First-principles data

formula; symmetry; system; functional; remark; result; measured
tetragonal GeSi2; #119; +2% strain along [001], no Poisson relaxation; GGA-PBE; -; "avg. NN distance r_NN 2.413 Å; shortest Si–neighbor distance in the first coordination shell 2.396 Å; largest Si–ligand distance in the first coordination shell 2.435 Å"; -
CePdGa6; P4/mmm; -2% biaxial strain in the (100) plane; GGA-PBEsol; -; theoretical band-gap energy 0.00 eV; -
orthorhombic GeSiO4; #65; lattice fixed to that of SnSiO4; r2SCAN+D3(BJ); -; theoretical band-gap energy 2.04 eV; -
zinc-blende ZnS; F-43m; +1.5% biaxial strain in the (110) plane; PBEsol+D3(BJ); -; atomic volume 19.4 A^3/atom; unstrained ZnS (F-43m): volume 19.09 Å³/atom (diffraction)
gallium telluride; -; two-dimensional (2D) nanosheet; HSEsol; -; ionisation energy 5.80 eV; -
rhombohedral In2Ga3PAs4; #160; -; DFT-LDA; -; theoretical band-gap energy 0.00 eV; -
tetragonal YAlN2; #141; -; DFT-LDA; -; effective mass of electrons 0.32 m_e; -
trigonal CdZn5O6; #156; -; GGA-PBE; doubtful: the gap is so narrow that the bands may be inverted; m_h* (harmonic average over directions) 0.303 m_e; -
monoclinic CsNa7Mn2O6; #12; -; PBE+U; -; magnetic moment 0.00 μB/atom; -
YInGa2O6; P-3m1; -; MACE-MPA-0 (machine-learned potential); without LO-TO splitting; top zone-centre optical mode 671 cm^-1; -
rhombohedral BiFe2AlO6; #146; -; MACE-MPA-0 (machine-learned potential); without LO-TO splitting; top zone-centre optical mode 579 cm^-1; -
tetragonal Li2PbSn; #123; +3% strain along [110], no Poisson relaxation; GGA-PBE; -; "avg. NN distance r_NN 3.068 Å; shortest Pb–neighbor distance in the first coordination shell 3.068 Å; largest Pb–ligand distance in the first coordination shell 3.068 Å"; -
Sn2SeS3; -; two-dimensional (2D) nanosheet, both in-plane lattice constants changed by +3%; HSE06@PBE; -; theoretical band-gap energy 2.00 eV; -
orthorhombic ZnIn2S2Se2; #35; -; DFT-LDA; -; "mass per unit volume 5.085 g/cm3; avg. NN distance r_NN 2.393 Å; lattice parameter a 7.798 Å; cell length b 8.013 Å; lattice parameter c 5.404 Å; average In-site bond length (4 nearest neighbors) 2.520 Å"; -
trigonal GaAl2As2Bi; #156; -; r2SCAN+D4; -; atomic volume 25.5 A^3/atom; -
Sr3CdIrO6; R-3c; -0.8% biaxial strain in the (0001) plane; DFT-LDA; -; "lattice parameter a 9.334 Å; lattice parameter c 11.64 Å; mass per unit volume 7.526 g/cm3; avg. NN distance r_NN 2.156 Å; shortest O–neighbor distance in the first coordination shell 1.999 Å; largest O–ligand distance in the first coordination shell 1.999 Å"; unstrained Sr3CdIrO6 (R-3c): a = 9.657 Å (powder)
SiSn; Imm2; +2.4% biaxial strain in the (001) plane, other dimensions held; GFN1-xTB (tight binding); -; "E(ε) − E(0) 13.47 meV per atom; direction-averaged in-plane stress σ_ip (positive for tension) 3.132 GPa"; -
AgReO4; I41/a; -; PBEsol+U; -; theoretical band-gap energy 1.77 eV; -
Pt7NiGe2Si6; Pm; -; GGA-PBE; -; D(E) averaged from about 0.4 eV below to about 0.4 eV above E_F 0.261 states/eV per atom; -
rhombohedral CrTaC2; #166; spin-polarized, FM; r²SCAN; -; "D(E) averaged from about 0.4 eV below to about 0.4 eV above E_F 0.317 states/eV per atom; spin polarization near E_F 30.51 %; maximum local spin moment 2.357 Bohr magnetons"; -
monoclinic HfWO5; #6; ε_biax = +3% in the (100) plane; MACE-MPA-0 (machine-learned potential); -; "E(ε) − E(0) 27.57 meV per atom; direction-averaged in-plane stress σ_ip (positive for tension) 10.39 GPa"; -
rhombohedral Sc2InGaO6; #146; ε_biax = +0.5% in the (0001) plane; GGA-PBE; -; theoretical smallest valence-to-conduction band gap at the same k-point 3.075 eV; -
tetragonal CsAuBr3 perovskite; #139; -; PBE0@PBE; -; theoretical band-gap energy 1.68 eV; optical gap 1.6 eV (distorted perovskite, optical reflectivity)
monoclinic In4B2P3Sb2As; #8; -; GGA-PBEsol; -; atomic volume 21.0 A^3/atom; -